formula & space group & case & method & remark & result & experimental value \\
\hline
MgBaSe2 & R-3m & at 2 GPa & DFT-PBE & - & calculated minimum direct band gap 1.983 eV & - \\
ordered Sn0.4Si0.6 & Cm & - & DFT-PBEsol & - & a 21.52 Å; unit-cell parameter b 4.152 Å; lattice parameter c 5.883 Å; mass density 4.221 g/cm3; average nearest-neighbour interatomic distance 2.464 Å; β (conventional cell) 105.6 ° & - \\
manganese diboride & P6/mmm & -1.2% biaxial strain in the (11-20) plane & AM05 & not the ground state & density of electronic states g(E) within roughly 0.2 eV on either side of the Fermi level 0.337 states/eV per atom; average Fermi velocity 4.654 10⁵ m/s; degree of spin polarisation around EF -4.50 %; maximum atom-resolved spin moment 1.673 μ_B & unstrained MnB2 (P6/mmm): ordered moment = 2.6 μB (powder, for Mn, neutron diffraction) \\
RbSbP2 & Fd-3m & - & DFT-PBEsol & - & min. optical phonon freq. at Γ (imag. as negative) -142.3 cm⁻¹ & - \\
rutile TiO2 & P42/mnm & - & TPSS & - & calculated minimum direct band gap 2.158 eV & smallest direct gap = 3.2 eV (rutile) \\
Cu4SnSiO8 & P2/m & -3% biaxial strain in the (001) plane & DFT-PBE & - & volume per atom 10 Å³ per atom & - \\
ordered Ta0.5Nb0.5C & P-6m2 & -0.8% biaxial strain in the (0001) plane & revPBE & - & density of electronic states g(E) within roughly 0.2 eV on either side of the Fermi level 0.430 states/eV per atom; average Fermi velocity 6.116 10⁵ m/s; energy difference ΔE with respect to the unstrained lattice 3.055 meV per atom; ⟨σ∥⟩ (tension positive) -4.512 GPa & - \\
SnWS3Te & P-6m2 & - & optB88-vdW & - & density of electronic states g(E) within roughly 0.4 eV on either side of the Fermi level 0.220 states/eV per atom & - \\
Ga7N2P3As2 & Imm2 & - & PET-OMat-S (machine-learned potential) & - & min. optical phonon freq. at Γ (imag. as negative) 53.87 cm⁻¹ & - \\
Ni3Pt2Fe4Mn & Pm & - & DFT-r2SCAN & doubtful: it includes the strain energy of another functional's geometry & E_f -0.2 eV/atom & - \\
indium & R-3m & - & DFT (LDA) & - & density of electronic states g(E) within roughly 0.4 eV on either side of the Fermi level 0.442 states/eV per atom & - \\
TaVO5 & Cmmm & at 1.5 GPa & DFT-r2SCAN & - & a 7.267 Å; unit-cell parameter b 9.095 Å; lattice parameter c 7.166 Å; mass density 4.374 g/cm3; average nearest-neighbour interatomic distance 1.821 Å; shortest O–neighbor distance in the first coordination shell 1.772 Å & - \\
CrS2 & - & sheet & DFT-PBE & - & total magnetic moment per atom 0.7 μ_B/atom & - \\
TiNbTa2Si8 & C222 & - & DFT-PBEsol & - & density of electronic states g(E) within roughly 0.4 eV on either side of the Fermi level 0.317 states/eV per atom & - \\
Ga2AlSb3 & P3m1 & - & DFT-r2SCAN & - & volume per atom 29 Å³ per atom & - \\
Al2Ga4P3As3 & P3m1 & +1% uniaxial strain along [11-20] & GFN1-xTB (tight binding) & - & volume per atom 23 Å³ per atom & - \\
B1 gallium arsenide & - & - & MS2 & - & density of electronic states g(E) within roughly 0.2 eV on either side of the Fermi level 0.525 states/eV per atom; average Fermi velocity 9.903 10⁵ m/s & - \\
ordered HfGe0.5Si0.5O4 & Pmmm & - & SevenNet-l3i5 (machine-learned potential) & without LO-TO splitting & top zone-centre optical mode 798 cm⁻¹ & - \\
ordered Ca0.5Sr0.5TiO3 & Pmm2 & -0.5% biaxial strain in the (001) plane & DFT-PBE & - & longest O–neighbour distance in the first coordination sphere 1.962 Å; out-of-plane strain ε⊥ for the (001) orientation 1.178 % & - \\
BC8 carbon & - & - & Tersoff (force field) & - & G_VRH 396.9 GPa; Hill Young's modulus EH 892.6 GPa; E − E(R-3) -478.4 meV per atom; Poisson's ratio (Hill) 0.125; theoretical Vickers hardness (Hv, empirical model) 59.93 GPa; longitudinal wave velocity of the polycrystalline aggregate 15.87 km/s & C (cubic, Fd-3m): shear modulus = 532.23 GPa (298 K); C (diamond, Fd-3m): Young's modulus = 1200 GPa (natural diamond), Poisson's ratio = 0.07 (CVD), Vickers hardness = 10000 kgf/mm², or 98.067 GPa (CVD diamond), longitudinal speed of sound = 18.21 km/s (derived from measured elastic constants) \\
Hf2TaSi3C6 & P3m1 & - & DFT-r2SCAN & doubtful: the average over energy may be far from the value at the Fermi level itself, and can even change the other way & density of electronic states g(E) within roughly 0.4 eV on either side of the Fermi level 0.165 states/eV per atom & - \\
Al2Ti & Cmmm & +2.25% uniaxial strain along [001], other dimensions held & PET-OMat-S (machine-learned potential) & without LO-TO splitting & top zone-centre optical mode 332 cm⁻¹ & - \\
AlGa2As3 & P3m1 & +3% biaxial strain in the (0001) plane, other dimensions held & PET-OMAD-S+D3(BJ) (machine-learned potential) & - & energy difference ΔE with respect to the unstrained lattice 20.03 meV per atom; ⟨σ∥⟩ (tension positive) 4.518 GPa & - \\
Ti2CN & P4/mmm & +0.8% uniaxial strain along [100] & DFT-PBEsol & - & volume per atom 10 Å³ per atom & - \\
dicobalt phosphide & Fm-3m & on the lattice of Rh2P & MACE-MPA-0 (machine-learned potential) & without LO-TO splitting & top zone-centre optical mode 244 cm⁻¹ & - \\
scheelite lanthanum niobate & - & +3% biaxial strain in the (001) plane, other dimensions held & DFT-PBEsol & - & average nearest-neighbour interatomic distance 1.982 Å; shortest La–neighbor distance in the first coordination shell 2.508 Å; longest La–neighbour distance in the first coordination sphere 2.581 Å & - \\
ZnCdCaO3 & P3m1 & -4.5% biaxial strain in the (0001) plane & DFT-PBEsol & - & out-of-plane strain ε⊥ for the (0001) orientation 4.611 % & - \\
niobium phosphide & I4_1md & - & WC & - & volume per atom 16 Å³ per atom & - \\
ordered In0.5Ga0.5N & P3m1 & - & GFN1-xTB (tight binding) & - & volume per atom 15 Å³ per atom & - \\
PdFe2Ru & P4/mmm & - & PET-OMat-S (machine-learned potential) & - & E_f 0.1 eV/atom & - \\
CoAg2Sb & Fm-3m & - & r2SCAN+rVV10 & not the ground state & total magnetic moment per atom 0.5 μ_B/atom & - \\
ordered Sr0.5Ba0.5ZrO3 & P4/mmm & -0.75% uniaxial strain along [100] & rigid-ion Morse (force field) & - & energy difference ΔE with respect to the unstrained lattice 0.954 meV per atom; longitudinal stress in uniaxial tension (+) or compression (−) -2.832 GPa & - \\